DFT results

## CeCr₄Mn₃O₁₂ in Im3̄, U: 5, valence: 3
r2SCAN+U, with Ce³⁺ and U = 5 eV results
band gap with the 4f electrons by r2SCAN+U: 1.50 eV

## C40 Si₂Ta, (224̄3) face
r2SCAN+rVV10 results
surface energy: 2.50 J/m²

## Na2MnCl4 in Pbam, (101) surface
r²SCAN results
surface energy: 0.25 J/m²

## SrCa3O4 in Pm-3m
full matrix elements in PBEsol, on HSE06's bands results
electron mobility from full matrix elements: 51 cm²/(V s)

## N₄TiY₃ in Cmmm
r²SCAN results
magnetic moment: 0.00 μB per atom

## Co₃Sb₈Th₄ in P4̄m2
r2SCAN+rVV10 results
density: 9.38 g/cm³
energy above competing phases: 17 meV/atom
cohesive energy: 4.91 eV/atom
states at Fermi level: 0.35 per eV per atom

## Ca₂MoO₅ in C2, start: r²SCAN
G0W0@r2SCAN results
least direct gap by G0W0 from r2SCAN: 5.32 eV
excess of the least direct gap over the band gap by G0W0 from r2SCAN: 0.00 eV

## GeH₂La₂ in P3̄m1
HSE06 results
formation energy: -0.72 eV per atom

## LaPdSb in P6₃/mmc
r2SCAN+rVV10, with independent particles results
film's extinction coefficient k at 193 nm: 1.95
film's refractive index n at 193 nm: 1.60
thickness for an optical density of 3 at 193 nm: 55 nm

## Al₂CN₂Ti₅ in R3m, temperature: 300, grain: 20
r²SCAN results
remark: without scattering by electrons; metallic, and in good metals electrons carry most of the heat; the lattice part leaves out scattering by electrons, so may be too high
lattice thermal conductivity in its best direction at 300 K by the Boltzmann equation in r2SCAN: 38.62 W/(m K)
mean lattice thermal conductivity with one isotope of each element at 300 K by the Boltzmann equation in r2SCAN: 33.21 W/(m K)
lattice thermal conductivity along a at 300 K by the Boltzmann equation in r2SCAN: 38.62 W/(m K)
lattice thermal conductivity along b at 300 K by the Boltzmann equation in r2SCAN: 38.62 W/(m K)
lattice thermal conductivity along c at 300 K by the Boltzmann equation in r2SCAN: 14.96 W/(m K)

## LaZn₅ in P6/mmm
r²SCAN results
volume: 17.9 Å³ per atom
expt.: volume 18.36 Å³/atom (296 K, diffraction)

## LaNb3O9 in C2/m
DD-RSH-CAM with spin-orbit coupling results
calculated band gap: 4.11 eV
expt.: LaNb3O9 (perovskite): band gap 3.22 eV

## HgCd4S5 in R3m
HSE06 results
lattice thermal conductivity in its best direction at 300 K by the Boltzmann equation in HSE06: 5.12 W/(m K)

## Cr₂CuSe₄ in Fd3̄m
r²SCAN results
formation energy: -0.71 eV per atom

## reidite-type HfO₄Si
r²SCAN results
formation energy: -3.38 eV per atom
expt.: HfO4Si (hafnon (zircon structure), I41/amd): formation enthalpy -2050.6 kJ/mol (298 K, drop solution calorimetry)

## BeGe₂MgP₄ in I4̄
B3LYP results
remark: without LO-TO splitting
highest zone-center phonon: 507 cm⁻¹